zinc iron oxide (Zn₂Fe₂O₅) (P6₃/mmc, #194) was studied in r2SCAN+U, where its energy gain of the lowest magnetic state found (collinear or noncollinear) over the trial's own order equals 16.1 meV per magnetic atom, its frozen-geometry noncollinear (NCL) energy gain equals 16.9 meV per magnetic atom, its relative spin angle θ for the closest neighbors that are not collinear equals 120 °, its energy gain of noncollinear order over the lowest collinear state equals 15.4 meV per magnetic atom, its energy of the FM state above the lowest magnetic order (collinear or noncollinear) equals 165 meV per magnetic atom and its net magnetization μ₀M with unconstrained spin directions equals 0.00 T.

Ta₂CCl₂ (R3̄m, #166) was studied in r2SCAN+rVV10, where its theoretical density equals 9.45 g/cc, its cohesive energy equals 6.47 eV per atom and its D(EF) equals 0.259 per eV per atom.

HgZnSiS₄ (I4̄, #82) was studied in hybrid DFT (HSE06), where its calculated min. direct gap equals 3.19 eV.

In the lab, P (Cmce) shows a volume of 19.03 Å³/atom (293 K, diffraction). rhombohedral phosphorus was studied in optB86b-vdW, where its volume equals 16.1 Å³ per atom.

Within DFT (r2SCAN), lithium nickel silicide (Li₂Ni₅Si₃) (R3̄m, #166) is found to have a shear elastic modulus of 71 GPa and a Young modulus of 187 GPa.

silver palladium oxide (Ag₂Pd₃O₈) (C2/m, #12) was studied in DFT (r2SCAN) (remark: the magnetic order is undecided), where its net magnetic moment μ equals 0.01 μB per atom.

lanthanum platinum arsenide (LaPtAs) (I4₁md, #109) was studied in r2SCAN+rVV10, where its volume equals 22.5 Å³ per atom.

intermetallic Cs₂Ni₃Sn₅Bi₂ (P6/mmm, #191) was studied in DFT (r2SCAN), where its volume equals 31.6 Å³ per atom.

barium platinum selenide (BaPt₄Se₆) (C2/m, #12) was studied in DFT (r2SCAN), where its shear elastic modulus equals 19 GPa and its Young modulus equals 50 GPa.

In the lab, Na2PtBr6 (phase not stated) shows a formation enthalpy of -221.8 kcal/mol (298 K). Within r2SCAN+rVV10, Na2PtBr6 (P-31m) is found to have a formation enthalpy of -0.90 eV per atom.

Within DFT (r2SCAN), strontium iridium tin carbide (Sr₂Ir₂SnC) (Immm, #71) is found to have a calculated electronic band gap of 0.00 eV.

alpha-magnesium sulfate was studied in DD-r2SCANH, where its calculated electronic band gap equals 10.48 eV.